Calculated properties

When SrHg [Pm-3m, cubic] (on the lattice of CaHg) is calculated with MS2, the calculated band gap is 0.00 eV. We ran PBE on Ba3SrZr2O8 [Amm2] (+1.5% uniaxial strain along [001]) and found that its energy relative to the unstrained cell is 1.803 meV/atom and its uniaxial stress, positive in tension is 2.167 GPa. We ran r2SCAN on NaCrF3 [Cmcm, orthorhombic] and found that its magnetic moment is 0.80 μB per atom. When Tl3ClBr2 [P-6m2, hexagonal] (-2.4% biaxial strain in the (0001) plane) is calculated with PET-MAD-S 1.6 (machine-learned potential) (remark: without LO-TO splitting), the highest zone-center phonon is 147 cm⁻¹. When heazlewoodite-type trinickel diselenide (-0.5% biaxial strain in the (0001) plane) is calculated with PBEsol, the strain normal to the (0001) plane is 0.354 %. When Ge2Y2Te5 [P-3m1] is calculated with HSE06, the calculated band gap is 1.23 eV. We ran r2SCAN on TiW3N2 [Imm2, orthorhombic] and found that its density is 14.47 g/cm³, its mean distance to the nearest neighbour is 2.116 Å, its lattice constant a is 4.258 Å, its lattice constant b is 4.260 Å, its lattice constant c is 7.935 Å and its mean distance from the W site to its 3 nearest neighbours is 2.133 Å. When InAlNSb [Pmm2, orthorhombic] (on the lattice of GaAlNSb) is calculated with revPBE, the density of states within about 0.2 eV of the Fermi level is 0.276 states/eV per atom. When WCoSi [P3112] is calculated with PBEsol, the volume is 12.7 Å³ per atom. We ran CHGNet 0.3.0 (machine-learned potential) on Ba2FeNbO6 (barium iron niobate) [P4/mmm, tetragonal] (-3% biaxial strain in the (001) plane) and found that its energy relative to the unstrained cell is 22.67 meV/atom and its mean in-plane stress, positive in tension is -9.356 GPa. Experimentally, PtFe (L1_0, P4/mmm) has a saturation moment per atom of 1.7 μB (approximate value, magnetometry). When PtFe [Pm-3m, cubic] is calculated with PBEsol (remark: not the ground state), the magnetic moment is 1.68 μB per atom. We ran PET-OMAD-S (machine-learned potential) on BaGa2 [P4/nmm] and found that its volume is 26.8 Å³ per atom. We ran PET-OMAD-S (machine-learned potential) on ordered Ge1.5Si1.5N4 [R3, rhombohedral] (-1.2% biaxial strain in the (0001) plane) and found that its volume is 10.3 Å³ per atom. When Mg7V [I4/mmm, tetragonal] is calculated with LAK, the density of states within about 0.4 eV of the Fermi level is 0.435 states/eV per atom and the largest spin moment on one atom is 2.775 μB. We ran PW91 on MgCdSTe [P3m1, trigonal] (+3% biaxial strain in the (0001) plane, other dimensions held) and found that its calculated band gap is 0.59 eV. When TmFe2In [Fm-3m] is calculated with PBEsol, the calculated band gap is 0.00 eV. We ran r2SCAN on SrPb3 [Pm-3m, cubic] (+2% biaxial strain in the (111) plane) and found that its lattice constant a is 5.055 Å, its density is 9.122 g/cm³, its mean distance to the nearest neighbour is 3.536 Å, its shortest distance from Pb to its first shell of neighbours is 3.536 Å, its longest distance from Pb to its first shell of neighbours is 3.613 Å and its strain normal to the (111) plane is -1.306 %. We ran PBEsol on FeCoPd2 [Fm-3m] and found that its volume is 13.2 Å³ per atom. When MgCuSe2 [P4mm, tetragonal] is calculated with LDA, the density of states within about 0.4 eV of the Fermi level is 0.374 states/eV per atom. We ran PBE on Mn2Ni4InSb [R-3m] and found that its formation energy is -0.13 eV per atom. We ran PET-MAD-S 1.6 (machine-learned potential) on InGaS3 [Cm] (remark: doubtful: it relaxed to a cell whose proportions differ from the given one's by over 8%) and found that its lowest optical phonon at the zone centre (negative if imaginary) is 46.01 cm⁻¹. When PdNi3 [C2/m, monoclinic] (+2.4% uniaxial strain along [001]) is calculated with MEAM (force field), the energy relative to the unstrained cell is 2.665 meV/atom and the uniaxial stress, positive in tension is 3.026 GPa. We ran HSEsol on Ba3Ti2SnO9 [Cm] (on the lattice of Pb3Ti2SnO9) and found that its calculated band gap is 4.13 eV. We ran PBEsol on ordered Ta0.25Nb0.75C [Pmm2, orthorhombic] (+2.4% biaxial strain in the (100) plane) and found that its lattice constant a is 3.077 Å, its lattice constant b is 10.93 Å, its lattice constant c is 5.536 Å, its density is 9.055 g/cm³, its mean distance to the nearest neighbour is 2.228 Å and its shortest distance from Nb to its first shell of neighbours is 2.196 Å. We ran HSE06 on ZrSn2S6 [P-3m1, trigonal] (at 3 GPa) and found that its calculated smallest direct gap is 2.123 eV. We ran PBE on TaNb2CO2 [Cm, monoclinic] (+0.5% uniaxial strain along [010]) and found that its volume is 11.4 Å³ per atom. We ran r2SCAN on ZnSnO3 [R3c] (+3% biaxial strain in the (0001) plane) and found that its static dielectric constant is 19.7. When ZrMn4Al8 [I4/mmm, tetragonal] (at 4 GPa) is calculated with r2SCAN, the change in volume is -2.379 %. When Sc4InAlN6 [C2/m, monoclinic] is calculated with PBE (remark: doubtful), the static dielectric constant is 50.9. In the lab, TaAl3 (I4/mmm) shows a density of 6.74 g/cm³ (tetragonal, theoretical density) and a = 3.841, c = 8.54 Å. When D022 tantalum trialuminide [I4/mmm, tetragonal] is calculated with PBEsol, the density is 6.971 g/cm³, the mean distance to the nearest neighbour is 2.709 Å, the lattice constant a is 3.831 Å, the lattice constant c is 8.501 Å and the mean distance from the Ta site to its 12 nearest neighbours is 2.810 Å. We ran PBE+D2 on Sn2OH2 [C2/m, monoclinic] (+1.5% biaxial strain in the (010) plane) and found that its electron effective mass is 0.71 electron masses. When BiSbSe4 [P-6m2] is calculated with PBEsol, the calculated band gap is 0.00 eV.